[PBE] RhBe [Pm-3m]: elastic shear modulus = 105 GPa, Young's modulus E = 270 GPa
[PBE] CeYCSe [R3m]: magnetic moment = 0.1 μB per atom
[r2SCAN+rVV10] Ba3(BO3)As [P63/mmc]: cell volume per atom = 23 Å³/atom; vs experimental value: volume 22.50 Å³/atom (diffraction)
[r²SCAN] Gd2Ni3B3C2 [P4/nmm]: formation energy = -0.5 eV atom⁻¹
[r²SCAN] CrFeAs [F-43m]: largest site-resolved magnetic moment = 3.05 μB, magnetisation μ0M = 0.26 T, magnitude of the spin polarization at the Fermi level = 93 %; vs experimental value: CrFeAs (P-62m): ordered moment 1.11 μB (single crystal, for Cr, 2.5 K, single-crystal neutron diffraction)
[r2SCAN+U] Na3Cr4F12 [R-3]: formation energy = -2.9 eV atom⁻¹
[r²SCAN] Mn2Pt2SbTe [P-4m2]: largest site-resolved magnetic moment = 4.25 μB, magnetisation μ0M = 0.86 T, magnitude of the spin polarization at the Fermi level = 63 %, energy of the lowest non-ferromagnetic order relative to the ferromagnetic state = 77 meV per magnetic atom
[r²SCAN] Sr2PdSb [Fm-3m]: formation energy = -0.8 eV atom⁻¹
[PBE] TaB [Fm-3m]: D_calc = 13.11 g cm⁻³, cohesive energy Ec = 7.86 eV atom⁻¹, DOS at the Fermi level = 0.17 per eV per atom; vs experimental value: TaB (CrB type, Cmcm): density 14190 kg/m³
[r2SCAN+rVV10] Cs3AuGe4 [Pmmn]: D_calc = 5.18 g cm⁻³, signed distance to the hull of all other phases (positive above) = -48 meV/atom, cohesive energy Ec = 3.14 eV atom⁻¹
[PBE] marcasite-type RuN2: magnetic moment = 0.0 μB per atom
[r²SCAN] GdPd6Hg [Fm-3m]: cell volume per atom = 17 Å³/atom
[G0W0 with spin-orbit coupling] RbScO2 [P63/mmc]: computed band gap = 5.9 eV
[PBE] GeSi2O6 [I-42d]: computed smallest direct band-gap energy Eg,dir = 4.91 eV
[HSE06] Se [C2/m]: computed smallest direct band-gap energy Eg,dir = 1.21 eV; vs experimental value: Se (P3221): smallest direct gap 1.95 eV (at an unstated temperature)
[r2SCAN+rVV10] Cu3InI6 [P-31m]: computed band gap = 0.0 eV
[r²SCAN] KVN2 [I-42d]: computed band gap = 1.1 eV
[HSE06] Sr2(NO3)(OH)3 [P-62m]: cell volume per atom = 11 Å³/atom; vs experimental value: volume 11.20 Å³/atom (293 K, diffraction)
[r2SCAN+U] Mn2CrO4 [Imma]: largest site-resolved magnetic moment = 3.97 μB, magnetisation μ0M = 0.00 T, energy of the lowest non-ferromagnetic order relative to the ferromagnetic state = -23 meV per magnetic atom; vs experimental value: Mn2CrO4 (spinel): saturation moment per atom 0.154 μB
[r2SCAN+U] CrRuO4 [P2/c]: D_calc = 5.96 g cm⁻³, signed distance to the hull of all other phases (positive above) = 3 meV/atom
[r²SCAN] KZnH3 [Pm-3m]: formation energy = -0.1 eV atom⁻¹
[r2SCAN+U fit to orders] MnCrO4 [Cmmm], transition: Curie: θCW (fit to energies of magnetic configurations) = 148 K
[r²SCAN] AsOF [P31]: D_calc = 2.92 g cm⁻³, cohesive energy Ec = 3.88 eV atom⁻¹
[r²SCAN] SrCuF4 [I4/mcm]: formation energy = -3.1 eV atom⁻¹
[PBE+U] MnCr2O5 [P-1]: D_calc = 4.75 g cm⁻³, DOS at the Fermi level = 0.29 per eV per atom
[PBE] Mn2NiP6 [Pnnm]: B0 = 162 GPa
[r2SCAN+rVV10] K4Mn2SnAs4 [I-42m]: magnetic moment = 0.0 μB per atom
[r2SCAN+rVV10] TiTaC2 [R-3m]: cell volume per atom = 11 Å³/atom
[PBE] Ti3Si [Pm-3n]: magnetic moment = 0.0 μB per atom
[G0W0 from r2SCAN] Na2C2 [C2/m], start: r²SCAN: minimum direct G0W0 band gap (r2SCAN starting point) = 6.78 eV, smallest vertical gap minus band gap by single-shot GW on r2SCAN orbitals = 0.01 eV
[HSE06] Sc2S3-type Lu2Se3: computed smallest direct band-gap energy Eg,dir = 1.99 eV
[r²SCAN] AcRh2P2 [I4/mmm]: cell volume per atom = 19 Å³/atom